## MgCu2-type ScNi2, lutetium-on-scandium substitution (LuSc), 1 of 8 replaced
PBE results
lattice constant a: 6.940 Å
mean distance from the doped site to its 16 nearest neighbours: 2.931 Å
change in volume per atom: 0.960 %

## Heusler TiRu2Al [#225], silicon-on-aluminum substitution (SiAl), 1 of 8 replaced
r2SCAN results
lattice constant a: 6.046 Å
mean distance from the doped site to its 8 nearest neighbours: 2.584 Å
change in volume per atom: -0.533 %

## NaBeAs [#194], boron-on-beryllium substitution (BBe), 1 of 8 replaced
r2SCAN results
lattice constant a: 3.770 Å
lattice constant c: 8.961 Å
mean distance from the doped site to its 3 nearest neighbours: 2.112 Å
change in volume per atom: -1.378 %

## PbMnCl2I2 [#10]
PBE+D3(BJ) results
lattice constant a: 6.404 Å
lattice constant b: 4.027 Å
lattice constant c: 7.331 Å
density: 5.154 g/cm³
mean distance to the nearest neighbour: 2.744 Å
β of the conventional cell: 91.16 °

## CdZn2S3 [#156], aluminum-on-cadmium substitution (AlCd), 1 of 4 replaced
r2SCAN results
lattice constant a: 3.902 Å
lattice constant c: 9.679 Å
mean distance from the doped site to its 4 nearest neighbours: 2.276 Å
change in volume per atom: -0.810 %

## tetragonal platinum monosulfide, nitrogen-on-sulfur substitution (NS), 1 of 16 replaced
r2SCAN results
lattice constant a: 3.457 Å
lattice constant c: 6.095 Å
mean distance from the doped site to its 4 nearest neighbours: 2.126 Å
change in volume per atom: -2.460 %

## MoSiO4 [Cmmm]
PBEsol results
lattice constant a: 6.343 Å
lattice constant b: 6.548 Å
lattice constant c: 2.686 Å
density: 5.597 g/cm³
mean distance to the nearest neighbour: 1.810 Å
shortest distance between two atoms: 1.765 Å

## β-trilithium arsenate, chlorine-on-oxygen substitution (ClO) (site 3 of 3), 1 of 16 replaced
r2SCAN results
lattice constant a: 6.302 Å
lattice constant b: 5.371 Å
lattice constant c: 5.188 Å
mean distance from the doped site to its 4 nearest neighbours: 2.321 Å
change in volume per atom: 5.933 %

## Pb3Sn2S5 [#12], antimony-on-sulfur substitution (SbS) (site 1 of 3), 1 of 15 replaced
r2SCAN results
remark: doubtful: the cells may differ in a second way, such as a distortion that only some of them made, so their differences needn't come from the stated change
lattice constant a: 13.97 Å
lattice constant b: 4.198 Å
lattice constant c: 10.27 Å
mean distance from the doped site to its 6 nearest neighbours: 3.041 Å
change in volume per atom: 1.642 %

## wakefieldite (yttrium vanadate)
PBEsol results
lattice constant a: 7.099 Å
lattice constant c: 6.234 Å
density: 4.310 g/cm³
mean distance to the nearest neighbour: 1.804 Å
mean distance from Y to its 8 nearest neighbours: 2.349 Å
measured: a = 7.105, c = 6.29 Å (wakefieldite), density 4.22 g/cm³ (298 K)

## MgZn4SeTe4 [#44]
PBE results
lattice constant a: 4.354 Å
lattice constant b: 4.356 Å
lattice constant c: 30.80 Å
density: 4.975 g/cm³
mean distance to the nearest neighbour: 2.646 Å
shortest distance between two atoms: 2.551 Å

## Tc2Al [#139]
PBEsol results
lattice constant a: 2.952 Å
lattice constant c: 9.471 Å
measured: a = 2.977, c = 9.476 Å (MoSi2 type)

## Na2SnWO6 [#148], niobium-on-tungsten substitution (NbW), 1 of 4 replaced
PBEsol results
lattice constant a: 5.510 Å
lattice constant c: 13.61 Å
mean distance from the doped site to its 6 nearest neighbours: 1.964 Å
change in volume per atom: 1.305 %

## PdNiSi2 [#11]
PBEsol results
lattice constant a: 5.352 Å
lattice constant b: 3.389 Å
lattice constant c: 5.837 Å
density: 6.942 g/cm³
mean distance to the nearest neighbour: 2.327 Å
β of the conventional cell: 90.44 °

## tin(II) sulfide [#62]
PBEsol results
lattice constant a: 11.11 Å
lattice constant b: 3.981 Å
lattice constant c: 4.226 Å
density: 5.359 g/cm³
mean distance to the nearest neighbour: 2.625 Å
shortest distance between two atoms: 2.625 Å
measured: a = 11.2, b = 3.987, c = 4.334 Å (diffraction, on the paper's own axes), density 5.08 g/cm³ (orthorhombic)

## Sc2AuGaTe5 [#156]
rev-vdW-DF2 results
lattice constant a: 4.136 Å
lattice constant c: 16.77 Å

## zinc-blende indium(III) phosphide [#216]
PBEsol results
lattice constant a: 5.874 Å
measured: a = 5.87 Å (300 K)

## CdSnF6 [R-3]
r2SCAN results
remark: doubtful
lattice constant a: 5.236 Å
lattice constant c: 14.97 Å
measured: a = 5.37, c = 14.47 Å (diffraction)

## TaMoS4, ultrathin sheet
PBE results
lattice constant a: 3.279 Å
lattice constant b: 5.682 Å
mean distance to the nearest neighbour: 2.437 Å
height between the outermost atoms: 3.125 Å
mean distance from Ta to its 6 nearest neighbours: 2.462 Å

## bcc tantalum metal, zirconium on a lattice site (ZrTa), doped with 6.25% zirconium
PBEsol results
lattice constant a: 3.297 Å
mean distance from the doped site to its 8 nearest neighbours: 2.894 Å
change in volume per atom: 1.346 %

## Ga5AlPAs5 [#6], germanium-on-gallium substitution (GeGa) (site 1 of 5), 1 of 10 replaced
PBE results
lattice constant a: 7.029 Å
lattice constant b: 4.058 Å
lattice constant c: 9.910 Å
mean distance from the doped site to its 4 nearest neighbours: 2.521 Å
change in volume per atom: 1.442 %

## dirubidium carbonate [#193]
r2SCAN results
lattice constant a: 5.755 Å
lattice constant c: 7.200 Å
density: 3.714 g/cm³
mean distance to the nearest neighbour: 1.838 Å
shortest distance between two atoms: 1.300 Å
measured: Rb2CO3 (P21/c): density 3.47 g/cm³

## Re3Se4Cl [P-1]
PBE+D3(BJ) results
lattice constant a: 6.573 Å
lattice constant b: 6.617 Å
lattice constant c: 8.786 Å
density: 8.659 g/cm³
mean distance to the nearest neighbour: 2.480 Å
mean spacing of the layers: 8.040 Å

## BaLaGaO4 [I4mm]
PBE results
lattice constant a: 3.971 Å
lattice constant c: 12.99 Å
density: 6.642 g/cm³
mean distance to the nearest neighbour: 2.182 Å
shortest distance between two atoms: 1.989 Å

## Ru2NiAl3 [#65], gold-on-ruthenium substitution (AuRu), 12.5% Au doping, +0.75% biaxial strain in the (001) plane
PBEsol results
lattice constant a: 4.130 Å
lattice constant b: 12.43 Å
lattice constant c: 3.006 Å
mean distance from the doped site to its 14 nearest neighbours: 2.764 Å
change in volume per atom: 0.088 %

## HfZr2TiO8 [#82], indium-on-hafnium substitution (InHf), 1 of 4 replaced
r2SCAN results
lattice constant a: 5.043 Å
lattice constant c: 10.47 Å
mean distance from the doped site to its 4 nearest neighbours: 2.097 Å
change in volume per atom: 0.679 %

## WNi [P4/mmm]
PBEsol results
lattice constant a: 2.652 Å
lattice constant c: 3.688 Å

## ZnGeSb2 [#115], mercury-on-zinc substitution (HgZn), 1 of 8 replaced
PBE results
lattice constant a: 4.350 Å
lattice constant c: 5.502 Å
mean distance from the doped site to its 8 nearest neighbours: 3.072 Å
change in volume per atom: 0.742 %

## orthorhombic palladium monosilicide
PBEsol results
lattice constant a: 5.548 Å
lattice constant b: 3.446 Å
lattice constant c: 6.092 Å
density: 7.671 g/cm³
mean distance to the nearest neighbour: 2.432 Å
shortest distance between two atoms: 2.432 Å
measured: a = 5.65, b = 3.4, c = 6.15 Å (powder, X-ray diffraction, on the paper's own axes), density 7.69 g/cm³

## zinc-blende beryllium telluride
LDA results
lattice constant a: 5.571 Å
density: 5.249 g/cm³
mean distance to the nearest neighbour: 2.412 Å
mean distance from Te to its 4 nearest neighbours: 2.412 Å
measured: a = 5.622 Å, density 5.09 g/cm³ (zincblende, calculated density)

## LiVOS [#160]
PBEsol results
lattice constant a: 2.953 Å
lattice constant c: 17.48 Å
density: 3.997 g/cm³
mean distance to the nearest neighbour: 2.093 Å
shortest distance between two atoms: 1.999 Å

## InAlSb2 [I-42d], Te substituting for Sb, 1 in 16
PBEsol results
lattice constant a: 6.430 Å
lattice constant c: 12.49 Å
mean distance from the doped site to its 4 nearest neighbours: 2.850 Å
change in volume per atom: 1.374 %